Calculated properties

When Fe7Rh (space group R-3m, no. 166) is calculated with DFT (r2SCAN), the density of states within about 0.4 eV of the Fermi energy is 0.645 states/eV per atom, the near-EF spin polarization is -52.44 % and the maximum local spin moment is 2.891 μ_B.

We ran DFT (PBEsol) on the neutral platinum vacancy (site 3 of 4) in Hf2Pt9Ga (space group P4/mmm, no. 123) (24-atom cell) and found that its density of states within about 0.4 eV of the Fermi energy is 0.398 states/eV per atom.

When P substituting for C (site 4 of 4) in Ta4V3C7 (space group R-3m) (14.3% P) is calculated with MS-B86bl, the density of states within about 0.4 eV of the Fermi energy is 0.487 states/eV per atom.

When a neutral Al vacancy (next to 10 Al and 2 Cu) in CuAl7 (space group P1) (32-atom cell) is calculated with DFT (LDA), the density of states within about 0.4 eV of the Fermi energy is 0.356 states/eV per atom.

When Mo substituting for Ti (site 2 of 2) in Ti3GaO (space group Cmcm) (1 in 18) is calculated with OFR2, the density of states within about 0.4 eV of the Fermi energy is 0.634 states/eV per atom.

When neutral antisite copper on the aluminum sublattice in Zr3PdCu2Al3 (space group P31m, no. 157) (27-atom cell) is calculated with hybrid DFT (HSE06), the density of states within about 0.4 eV of the Fermi energy is 0.518 states/eV per atom.

In the lab, Cr2GaN (P63/mmc) shows an ordered moment of 1.56 μB (for Cr, 6 K, neutron powder diffraction). When Cr2GaN (space group P63/mmc) is calculated with BEEF-vdW, the density of states within about 0.4 eV of the Fermi energy is 0.951 states/eV per atom, the near-EF spin polarization is 10.72 % and the maximum local spin moment is 0.653 μ_B.

We ran WC on Ba3AlGaGeSi (space group Cc, no. 9) and found that its density of states within about 0.4 eV of the Fermi energy is 0.496 states/eV per atom.

We ran WC on TaNb3VN5 (space group Amm2, no. 38) and found that its density of states within about 0.4 eV of the Fermi energy is 0.176 states/eV per atom.

We ran DFT (PBEsol) on platinum incorporated on the iridium sublattice (4-fold site) in Mg2TiIr5B2 (space group P4/mbm, no. 127) (1 in 20) and found that its density of states within about 0.4 eV of the Fermi energy is 0.218 states/eV per atom.

When barium incorporated on the strontium sublattice in SrPdSn3 (space group I4mm, no. 107) (1 in 5) is calculated with optB88-vdW, the density of states within about 0.4 eV of the Fermi energy is 0.329 states/eV per atom.

When Zr2Ti4NbN7 (space group Immm, no. 71) is calculated with DFT (r2SCAN), the density of states within about 0.4 eV of the Fermi energy is 0.410 states/eV per atom.

When neutral antisite palladium on the platinum sublattice in MgPtPdAu (space group Pmmm, no. 47) (32-atom cell) is calculated with MGGAC, the density of states within about 0.4 eV of the Fermi energy is 0.474 states/eV per atom.

When germanium incorporated on the tin sublattice in L12 Pt3Sn (space group Pm-3m, no. 221) (1 in 8) is calculated with DFT (r2SCAN), the density of states within about 0.4 eV of the Fermi energy is 0.329 states/eV per atom.

When the neutral germanium vacancy (site 1 of 4) in SnGe (space group R3m, no. 160) (32-atom cell) is calculated with SOGGA, the density of states within about 0.4 eV of the Fermi energy is 0.188 states/eV per atom.

We ran DFT (PBEsol) on ruthenium incorporated on the iron sublattice in MgFe2Pd9 (space group P4/mmm, no. 123) (1 in 8) and found that its density of states within about 0.4 eV of the Fermi energy is 0.889 states/eV per atom, its near-EF spin polarization is -24.07 % and its maximum local spin moment is 3.323 μ_B.

When HfTiIrAl8 (space group I4/mmm, no. 139) is calculated with DFT (LDA), the density of states within about 0.4 eV of the Fermi energy is 0.432 states/eV per atom.

When the neutral cobalt vacancy (10-fold site) in Y4Co4Ga (space group C2/m, no. 12) (27-atom cell) is calculated with DFT (PBEsol), the density of states within about 0.4 eV of the Fermi energy is 0.996 states/eV per atom.

We ran HSE06+D3(BJ) on Hf4TaSSe9 (space group P1, no. 1) and found that its density of states within about 0.4 eV of the Fermi energy is 0.210 states/eV per atom.

When indium incorporated on the antimony sublattice in Zr6CuSb2 (space group P-62m, no. 189) (25% In) is calculated with DFT (LDA), the density of states within about 0.4 eV of the Fermi energy is 1.030 states/eV per atom.

When zinc incorporated on the magnesium sublattice in Mg3Rh3Ge (space group R-3m, no. 166) (1 in 12) is calculated with DFT (PBEsol), the density of states within about 0.4 eV of the Fermi energy is 0.226 states/eV per atom.

When Sr2Pd2Zn3 (space group C2/m, no. 12) is calculated with DFT (r2SCAN), the density of states within about 0.4 eV of the Fermi energy is 0.412 states/eV per atom.

We ran DFT (LDA) on antimony incorporated on the selenium sublattice (site 1 of 2) in MnSe (space group R-3m, no. 166) (1 in 12) (remark: not the ground state) and found that its density of states within about 0.4 eV of the Fermi energy is 0.637 states/eV per atom, its near-EF spin polarization is -10.55 %, its total magnetization of the cell is 49.71 μ_B and its maximum local spin moment is 4.244 μ_B.

When germanium incorporated on the gallium sublattice in Ti2Ru3Ga (space group P-3m1, no. 164) (1 in 6) is calculated with hybrid DFT (HSE06), the density of states within about 0.4 eV of the Fermi energy is 0.366 states/eV per atom.

We ran hybrid DFT (HSE06) on zinc incorporated on the gold sublattice (3-fold site) in Sr2Au6Ge3 (space group P31m, no. 157) (1 in 18) and found that its density of states within about 0.4 eV of the Fermi energy is 0.341 states/eV per atom.

We ran r2SCAN+SOC on neutral antisite gallium on the copper sublattice in InCuGa2O4 (space group C2/m, no. 12) (32-atom cell) and found that its density of states within about 0.4 eV of the Fermi energy is 0.143 states/eV per atom.

We ran DFT (PBEsol) on TaW2Mo (space group Pmmm, no. 47) and found that its density of states within about 0.4 eV of the Fermi energy is 0.453 states/eV per atom.

When Zr5Sb3 (space group P63/mcm, no. 193) is calculated with AM05, the density of states within about 0.4 eV of the Fermi energy is 0.878 states/eV per atom.

When Ba4ZnAl (space group P4/mmm) is calculated with r2SCAN+SOC, the density of states within about 0.4 eV of the Fermi energy is 0.886 states/eV per atom.

We ran v2-sregTM on the neutral carbon interstitial in Nb3Ru (space group Pm-3n, no. 223) (32-atom cell) and found that its density of states within about 0.4 eV of the Fermi energy is 0.749 states/eV per atom.

We ran DFT (r2SCAN) on the neutral nitrogen interstitial in BaPtPd2Ga4 (space group R-3m, no. 166) (32-atom cell) and found that its density of states within about 0.4 eV of the Fermi energy is 0.345 states/eV per atom.

When HfZr4TiN6 (space group P3m1) is calculated with DFT (PBEsol), the density of states within about 0.4 eV of the Fermi energy is 0.337 states/eV per atom.